With PW91, we obtain for FeCoPt2 [Cmmm] a net magnetic moment μ of 1.41 Bohr magnetons per atom. When unstrained SrAu5 (P6/mmm) is measured, the volume is 21.10 Å³/atom (diffraction). With PET-OMat-S (machine-learned potential), we obtain for SrAu5 [P6/mmm] (+0.75% uniaxial strain along [0001]) a cell volume per atom of 21.9 Å3/atom. Calculations on orthorhombic CsNiInF6 [No. 74] with PBE+U yield a maximum local spin moment of 1.840 μB. Calculations on tetragonal NaEuTl2 [No. 123] with SevenNet-l3i5 (machine-learned potential) yield an elastic stiffness c44 of 10.06 GPa, an isotropic Poisson ratio (VRH) of 0.333, a longitudinal sound velocity vl (polycrystalline) of 2.075 km/s, a shear sound speed (polycrystalline) of 1.038 km/s and a Debye temperature ΘD from the average sound velocity of 111.7 K. With PBEsol, we obtain for rhombohedral MgSiPAs [No. 160] ((0001) biaxial strain, ε = +3%) a strain perpendicular to the (0001) plane of -1.761 %. When KCl (Fm-3m) is measured, the volume is 31.08 Å³/atom (298 K, diffraction). With LDA, we obtain for KCl a cell volume per atom of 28.3 Å3/atom. Calculations on tetragonal SnAl2HfO6 [No. 123] with MACE-MPA-0+D3(BJ) (machine-learned potential) yield a GH of 120.3 GPa, a Young's modulus (Voigt–Reuss–Hill average) of 300.5 GPa, an elastic stiffness c11 of 327.8 GPa, an elastic stiffness c12 of 146.3 GPa, an elastic stiffness c13 of 126.3 GPa and an elastic stiffness c33 of 345.8 GPa. Calculations on monoclinic NbHf3O8 [No. 10] (+2% [010] uniaxial strain) with r2SCAN yield a unit-cell parameter a of 4.801 Å, a b-axis lattice constant of 3.227 Å, a cell length c of 9.577 Å, a theoretical density of 8.465 g/cm3, an avg. NN distance rNN of 2.058 Å and a shortest Hf nearest-neighbour distance of 2.057 Å. With B3PW91, we obtain for AlB3P4 [P-43m] a computed band-gap energy of 2.26 eV. With PBEsol, we obtain for monoclinic Mg2GeO2Se2 [No. 8] (-4.5% [010] uniaxial strain, lateral dimensions fixed) an electron effective mass m* of 0.28 m0. Calculations on beta′-NbRu (+1% [110] uniaxial strain, lateral dimensions fixed) with SevenNet-0 (machine-learned potential) yield an energy difference ΔE with respect to the unstrained lattice of 1.245 meV/atom and a uniaxial tensile stress (negative in compression) of 2.429 GPa. With LDA, we obtain for AuMnC2O6 [R-3] (at 10 GPa) a cell volume per atom of 9.4 Å3/atom.